At the HSE06 level, v_{In}[0] in Rh2NiInB [#123] (30-atom cell, μi = μi(pure element)) (remark: doubtful: it includes the strain energy of another functional's geometry) shows a formation enthalpy of 4.71 eV.
Experiment gives Ba2La2CoTe2O12 (R-3) a saturation moment per atom of 0.1105 μB (powder, in a saturating field, 1.3 K, pulsed-field magnetisation). At the B3PW91 level, Ba2La2CoTe2O12 [#148] shows a magnetic moment per atom of 0.16 μB per atom.
According to HSE06, the (010) surface plane of ScAuSnS2Se [#63] (d_slab = 7.0 Å) has a calculated band-gap energy of 2.56 eV.
At the PBEsol level, v_{Tl}[0] in YTlSeTe [#160] (28-atom cell, μi = μi(pure element)) shows a formation enthalpy of 0.95 eV.
At the mBEEF level, BaMgS2 [Pmmn] shows a reciprocal of the direction-averaged inverse hole effective mass of 0.700 m₀.
According to HISS, a thin film exposing the (100) face of SrIr2Si2 (thickness ≈ 8 Å, indices referred to the ordered cell) has a workfunction of 3.75 eV.
At the r2SCAN level, Zn_{Co} (site 4 of 4) in Co2AgCu2 [#156] (8.33% Zn doping) shows a DOS within ~0.4 eV of EF of 0.529 states/eV per atom, a spin polarization near the Fermi level of -46.72 %, a cell spin magnetic moment of 19.64 μB and a maximum spin magnetic moment on a single atom of 1.880 μB.
According to r2SCAN, the (11-20) surface plane of AlSnS2 [#166] (d_slab = 3.5 Å) has a DOS within ~0.2 eV of EF of 0.168 states/eV per atom.